Formula & Symmetry & Case & lab value & Method & Remark & Result \\
\hline
CdO & P63mc & neutral Cd vacancy (site 1 of 2), 32-atom cell & - & r2SCAN & doubtful: the moment doesn't fit the electron count, so bands are partly filled on this k-mesh & total spin moment per cell 1.749 μ_B; highest spin moment of any atom 0.467 μ_B \\
Sc$_4$CSe$_3$ & I4/mmm, #139 & - & - & BLYP & - & near-Fermi-level density of states (DOS, window half-width ≈ 0.4 eV) 0.447 states/eV per atom \\
WLi$_4$O$_5$ & P$\bar{1}$, #2 & Pb atom occupying a Li lattice site (site 2 of 5), 1 out of 16 & undoped WLi4O5 (P-1): band gap 4.12 eV (powder, UV-Vis diffuse reflectance) & HSEsol & - & calculated largest energy gap near the Fermi level 3.370 eV; calculated E$_{gap}$ (HOMO-LUMO) 0.000 eV; total spin moment per cell 1 μ_B; highest spin moment of any atom 0.136 μ_B \\
ordered Mg$_3$PdAl$_{0.5}$Ga$_{0.5}$ & Pmm2, #25 & - & - & PBEsol & - & V/N 18.9 Å³/atom \\